DFT results

rhombohedral boron nitride, shear strain of +1.5% between the [11̄00] and [112̄0] directions by vdW-DF-C09 => calculated direct band gap 4.653 eV; vs experiment: BN (hexagonal layered, P63/mmc): smallest direct gap 6.36 eV (film, 300 K, photocurrent excitation spectroscopy)
tetragonal TiNb₂Pb [P4₂/mmc, tetragonal] by HSE06 => calculated band gap E_g 0.00 eV
orthorhombic ZrMo₃ [Immm, orthorhombic] by RPA@r2SCAN => ΔH_f 0.00 eV per atom
cubic krypton [Fm3̄m, cubic], (111) plane strained biaxially by +3%, remaining dimensions unchanged by rVV10 => m_h* (harmonic average over directions) 1.761 mₑ, energy relative to the unstrained structure 1.587 meV per atom, mean in-plane stress σ_∥ (positive = tensile) 0.324 GPa
trigonal Mg₃Cd₃S₄Se₂ [P3m1, trigonal], ε_biax = -3% in the (0001) plane by r2SCAN => electron effective mass m* 0.22 mₑ
cubic W₃Au [Pm3̄n, cubic] by HISS => calculated band gap E_g 0.00 eV
hexagonal ordered BBr₁.₅I₁.₅ [P6̄, hexagonal], at p = 3 GPa by r2SCAN+D3(BJ) => lattice parameter along the a axis 6.456 Å, c 6.390 Å, theoretical density 4.622 g/cm³, avg. NN distance r_NN 1.997 Å
Mg2Sc2Hf [I4/mmm] by PBEsol => cell volume per atom 22.5 Å3/atom
trigonal CoIrNiSi₆ [P3m1, trigonal] by MACE-MPA-0 (machine-learned potential) => ΔH_f -0.45 eV per atom
tetragonal CuGa₄AlTe₈ [P4̄2m, tetragonal], uniaxial strain ε = +1.5% along [001] by PBEsol => cell volume per atom 29.5 Å3/atom
LaInS2 [R-3m], +3% biaxial strain in the (0001) plane by HSE06 => electron effective mass m* 0.77 mₑ
chalcopyrite silver indium selenide, uniaxial strain ε = +0.8% along [001] by HSE06 => lattice parameter along the a axis 6.144 Å, c 11.99 Å, theoretical density 5.586 g/cm³, avg. NN distance r_NN 2.623 Å, minimum first-shell coordination distance d_min of Se 2.605 Å, maximum first-shell bond length around selenium 2.674 Å; vs experiment: unstrained AgInSe2 (chalcopyrite, I-42d): a = 6.109 Å, density 5.81 g/cm³ (X-ray)
Rb2K2MgP2 [R-3m] by r2SCAN => min. optical phonon freq. at Γ (imag. as negative) 43.29 1/cm
Mo8Pd [I4/mmm] by EAM (force field) => Voigt–Reuss–Hill shear modulus 112.4 GPa, Hill Young's modulus E_H 291.5 GPa, elastic stiffness constant C11 391.0 GPa, elastic stiffness constant C12 164.7 GPa, elastic stiffness constant C13 158.9 GPa, elastic stiffness constant C33 408.1 GPa
trigonal Ca₂PbCl₆ [P3̄1m, trigonal] by rev-vdW-DF2 => bulk modulus 18 GPa
cubic Sc₃Zn [Pm3̄m, cubic] by optPBE-vdW => min. optical phonon freq. at Γ (imag. as negative) 127.6 1/cm